- monoclinic Hf4SSe6Te (Pm), (001) in-plane biaxial strain of -1.2%: PBE+D3(BJ) longest S bond length in the first coordination shell 2.535 angstrom, out-of-plane strain ε_⊥ for the (001) orientation 0.469 %
- AgHF2 (R-3m), at 4 GPa: HSE06@PBE computed lowest direct bandgap 3.657 eV
- InAs: PBE (remark: without LO-TO splitting) highest-frequency Γ mode without LO–TO splitting 200 1/cm [observed: highest zone-centre phonon 215 cm⁻¹ (polycrystal, far-infrared reflectivity)]
- HfNb3N4 (Pmm2), -1.5% biaxial strain in the (010) plane: PBEsol cell parameter a 2.946 angstrom, b 5.529 angstrom, c lattice constant 5.110 angstrom, crystal density 10.24 g cm⁻³, mean nearest-neighbor separation 2.181 angstrom, min. N–1NN distance 2.169 angstrom
- trigonal ordered Ga0.5In0.5As (P3m1), at the lattice parameters of GaInP2: LDA computed lowest direct bandgap 0.170 eV [observed: unstrained Ga0.5In0.5As (alloy, F-43m): band gap 0.81 eV]
- tetragonal TiNbN2 (P4/mmm): PBE DOS near E_F (about ±0.2 eV) 0.452 states/eV per atom, average v_F 8.082 10⁵ m/s
- TiNi (P4/mmm): PET-OMat-S (machine-learned potential) (remark: without LO-TO splitting) highest-frequency Γ mode without LO–TO splitting 203 1/cm
- tetragonal GeWTe8 (P422): PBEsol (remark: without LO-TO splitting) highest-frequency Γ mode without LO–TO splitting 171 1/cm
- CaF2-type NiSi2, (111) in-plane biaxial strain of +2%: GFN1-xTB (tight binding) frequency of the lowest Γ-point optical mode (negative values denote imaginary frequencies) 155.6 1/cm
- hexagonal Hf3GeSn2 (P-6m2): PBE formation energy per atom -0.17 eV per atom
- Mn2Co4HgGe (R-3m): SevenNet-l3i5 (machine-learned potential) elastic stiffness c44 32.78 GPa, isotropic Poisson ratio (VRH) 0.407, aggregate compressional wave velocity V_P 4.832 km s⁻¹, transverse elastic wave velocity in the polycrystal 1.913 km s⁻¹, Debye temperature from elastic wave velocities 277.8 K
- Ti3C2Ge MAX phase, (0001) in-plane biaxial strain of -1.2%: PBE DOS near E_F (about ±0.4 eV) 0.320 states/eV per atom, E(ε) − E(0) 4.643 meV per atom, average in-plane normal stress (+ tensile, − compressive) -4.960 GPa
- BSb, freestanding sheet: LDA computed lowest direct bandgap 0.304 eV
- orthorhombic CdPb5S6 (Cmm2): rev-vdW-DF2 crystal density 7.079 g cm⁻³, mean nearest-neighbor separation 2.802 angstrom, cell parameter a 7.288 angstrom, b 21.63 angstrom, c lattice constant 3.990 angstrom, Pb-site bond length averaged over the 4 nearest neighbours 2.961 angstrom
- trigonal InGa2P2As (P3m1): PET-OMat-S (machine-learned potential) (remark: without LO-TO splitting) highest-frequency Γ mode without LO–TO splitting 348 1/cm
- CoNi2Cu (P-6m2): PBE formation energy per atom 0.02 eV per atom